stephanite (Ag5SbS4) by r²SCANh -> mean atomic volume 21.3 Å3/atom; vs lab value: volume = 20.87 Å³/atom (diffraction)